Computed values

When PtSb2 (Pa-3) is measured, the C44 is 59 GPa (pyrite, single crystal, 298 K, ultrasonic pulse-echo). Calculations on pyrite-type platinum diantimonide with revPBE yield a second-order elastic constant C33 of 200 GPa, a second-order elastic constant C44 of 42.3 GPa and a second-order elastic constant C66 of 42.3 GPa.
Calculations on hexagonal Ti3GeC2 (space group P63/mmc) with BLYP yield a second-order elastic constant C33 of 290 GPa, a second-order elastic constant C44 of 106 GPa and a second-order elastic constant C66 of 117 GPa.
As measured, Ca2MgSi2O7 (P-421m) has a C33 of 151 GPa (295 K, piezoelectric resonance), a C44 of 30 GPa (295 K, piezoelectric resonance) and a C66 of 54 GPa (295 K, piezoelectric resonance). Calculations on melilite-type dicalcium magnesium disilicate with revPBE+D3 yield a second-order elastic constant C33 of 154 GPa, a second-order elastic constant C44 of 26.8 GPa and a second-order elastic constant C66 of 58.4 GPa.
Calculations on rock-salt CaSe (space group Fm-3m) with r²SCAN+D3 yield a second-order elastic constant C33 of 125 GPa, a second-order elastic constant C44 of 30.0 GPa and a second-order elastic constant C66 of 30.0 GPa.
Calculations on Nb2AlC MAX phase (space group P63/mmc) with rev-vdW-DF2 yield a second-order elastic constant C33 of 298 GPa, a second-order elastic constant C44 of 142 GPa and a second-order elastic constant C66 of 112 GPa.
With PBE, we obtain for α-WB (space group I41/amd) a second-order elastic constant C33 of 567 GPa, a second-order elastic constant C44 of 225 GPa and a second-order elastic constant C66 of 251 GPa.
Measurements on Y (P63/mmc) find a C33 of 76.9 GPa (hcp, single crystal, 300 K), a C44 of 24.31 GPa (hcp, single crystal, 300 K, adiabatic) and a C66 of 24.7 GPa. Calculations on hcp yttrium with BLYP yield a second-order elastic constant C33 of 75.8 GPa, a second-order elastic constant C44 of 23.1 GPa and a second-order elastic constant C66 of 23.9 GPa.
With BLYP, we obtain for karrooite (magnesium dititanate) a second-order elastic constant C33 of 229 GPa, a second-order elastic constant C44 of 67.2 GPa and a second-order elastic constant C66 of 53.3 GPa.
When CsCl (Pm-3m) is measured, the C44 is 8 GPa (CsCl type, 298 K). With B3LYP, we obtain for alpha-cesium chloride a second-order elastic constant C33 of 31.6 GPa, a second-order elastic constant C44 of 3.9 GPa and a second-order elastic constant C66 of 3.9 GPa.
Calculations on titanite-type CaSi2O5 with r2SCAN yield a second-order elastic constant C33 of 381 GPa, a second-order elastic constant C44 of 28.7 GPa and a second-order elastic constant C66 of 97.3 GPa.
As measured, ZnO (P63mc) has a C33 of 210 GPa (wurtzite, single crystal), a C44 of 42.5 GPa (at room temperature, on a single crystal) and a C66 of 44.6 GPa (wurtzite). Calculations on wurtzite zinc oxide with PBE+D3 yield a second-order elastic constant C33 of 205 GPa, a second-order elastic constant C44 of 35.0 GPa and a second-order elastic constant C66 of 38.0 GPa.
In the lab, Au (Fm-3m) shows a C44 of 41.95 GPa (single crystal, 293 K, adiabatic). With r²SCAN+D3, we obtain for face-centered cubic gold a second-order elastic constant C33 of 182 GPa, a second-order elastic constant C44 of 31.6 GPa and a second-order elastic constant C66 of 31.6 GPa.
Calculations on hashemite (barium chromate) with r2SCAN yield a second-order elastic constant C33 of 107 GPa, a second-order elastic constant C44 of 1.6 GPa and a second-order elastic constant C66 of 18.1 GPa.
With MS2, we obtain for L12 ZrRh3 (space group Pm-3m) a second-order elastic constant C33 of 366 GPa, a second-order elastic constant C44 of 164 GPa and a second-order elastic constant C66 of 164 GPa.
Calculations on LaRu4P12 (space group Im-3) with r2SCAN yield a second-order elastic constant C33 of 316 GPa, a second-order elastic constant C44 of 113 GPa and a second-order elastic constant C66 of 113 GPa.
In experiments on AgGaSe2 (I-42d), the C33 is 70.7 GPa (inelastic neutron scattering), the C44 is 21.2 GPa (inelastic neutron scattering) and the C66 is 24.7 GPa (inelastic neutron scattering). With RPBE, we obtain for chalcopyrite silver gallium selenide (space group I-42d) a second-order elastic constant C33 of 53.9 GPa, a second-order elastic constant C44 of 22.6 GPa and a second-order elastic constant C66 of 23.9 GPa.
Measurements on AgMg (Pm-3m) find a C44 of 47.55 GPa (single crystal, 300 K, ultrasonic pulse-echo). With revPBE, we obtain for B2 AgMg (space group Pm-3m) a second-order elastic constant C33 of 74.4 GPa, a second-order elastic constant C44 of 45.5 GPa and a second-order elastic constant C66 of 45.5 GPa.
In experiments on Sc (P63/mmc), the C33 is 106.9 GPa (α, hcp, 300 K), the C44 is 27.7 GPa (hcp, single crystal, 298 K) and the C66 is 29.8 GPa (hcp, 300 K). With BEEF-vdW, we obtain for hcp scandium (space group P63/mmc) a second-order elastic constant C33 of 78.5 GPa, a second-order elastic constant C44 of 34.2 GPa and a second-order elastic constant C66 of 29.3 GPa.
With AM05, we obtain for chalcopyrite copper gallium sulfide (space group I-42d) a second-order elastic constant C33 of 118 GPa, a second-order elastic constant C44 of 53.8 GPa and a second-order elastic constant C66 of 53.6 GPa.
As measured, Fe (Im-3m) has a C44 of 112 GPa (bcc, extrapolated to 0 K). Calculations on bcc iron with PBE+D3 yield a second-order elastic constant C33 of 309 GPa, a second-order elastic constant C44 of 123 GPa and a second-order elastic constant C66 of 123 GPa.
Calculations on monoclinic MnB4 (manganese tetraboride) (space group P21/c) with r²SCANh yield a second-order elastic constant C33 of 557 GPa, a second-order elastic constant C44 of 262 GPa and a second-order elastic constant C66 of 261 GPa.
Measurements on AgGaS2 (I-42d) find a C33 of 75.8 GPa (tetragonal, single crystal, 298 K), a C44 of 24.1 GPa (tetragonal, single crystal, 298 K) and a C66 of 31.4 GPa (average of published measurements). With vdW-DF3-opt2, we obtain for chalcopyrite silver gallium sulfide (space group I-42d) a second-order elastic constant C33 of 75.8 GPa, a second-order elastic constant C44 of 20.5 GPa and a second-order elastic constant C66 of 32.1 GPa.
Measurements on ZrSiO4 (I41/amd) find a C33 of 500.4 GPa (zircon, 293 K, resonant ultrasound spectroscopy), a C44 of 113.6 GPa (zircon) and a C66 of 48.5 GPa (zircon, single crystal, set iii of three). With BEEF-vdW, we obtain for zircon (ZrSiO4) a second-order elastic constant C33 of 435 GPa, a second-order elastic constant C44 of 100 GPa and a second-order elastic constant C66 of 47.7 GPa.
With revPBE+D3, we obtain for pyrite-type nickel disulfide (remark: D3 may have made this false) a second-order elastic constant C33 of 190 GPa, a second-order elastic constant C44 of 62.0 GPa and a second-order elastic constant C66 of 62.0 GPa.
In the lab, CuCrO2 (R-3m) shows a C33 of 470 GPa (experimental value quoted from Aktas et al.). Calculations on rhombohedral CuCrO2 (cuprous chromite) (space group R-3m) with HSE06 yield a second-order elastic constant C33 of 483 GPa, a second-order elastic constant C44 of 28.8 GPa and a second-order elastic constant C66 of 86.7 GPa.
With HSEsol, we obtain for orthorhombic CdSb (cadmium antimonide) (space group Pbca) a second-order elastic constant C33 of 81.5 GPa, a second-order elastic constant C44 of 17.0 GPa and a second-order elastic constant C66 of 26.2 GPa.
Experimentally, Al2Ca3Si3O12 (Ia-3d) has a C44 of 102.9 GPa (grossular garnet, single crystal, 300 K). With HSEsol, we obtain for cubic Al2Ca3Si3O12 (space group Ia-3d) a second-order elastic constant C33 of 334 GPa, a second-order elastic constant C44 of 106 GPa and a second-order elastic constant C66 of 106 GPa.
Calculations on V2AlC MAX phase (space group P63/mmc) with HSE06 yield a second-order elastic constant C33 of 350 GPa, a second-order elastic constant C44 of 161 GPa and a second-order elastic constant C66 of 136 GPa.
Calculations on spinel zinc thiochromite with vdW-DF3-opt2 yield a second-order elastic constant C33 of 136 GPa, a second-order elastic constant C44 of 45.0 GPa and a second-order elastic constant C66 of 45.0 GPa.
Calculations on orthorhombic cesium lead bromide with vdW-DF3-opt2 (remark: it relaxed far from the starting structure) yield a second-order elastic constant C33 of 16.3 GPa, a second-order elastic constant C44 of 6.0 GPa and a second-order elastic constant C66 of 7.6 GPa.
With vdW-DF2, we obtain for cubic NH4Cl (ammonium chloride) (space group P-43m) a second-order elastic constant C33 of 45.0 GPa, a second-order elastic constant C44 of 11.4 GPa and a second-order elastic constant C66 of 11.4 GPa.
As measured, TiB2 (P6/mmm) has a C33 of 440 GPa (single crystal), a C44 of 250 GPa (hexagonal, single crystal, 298 K) and a C66 of 302.7 GPa (resonant ultrasound spectroscopy). Calculations on AlB2-type TiB2 (space group P6/mmm) with revPBE yield a second-order elastic constant C33 of 433 GPa, a second-order elastic constant C44 of 248 GPa and a second-order elastic constant C66 of 283 GPa.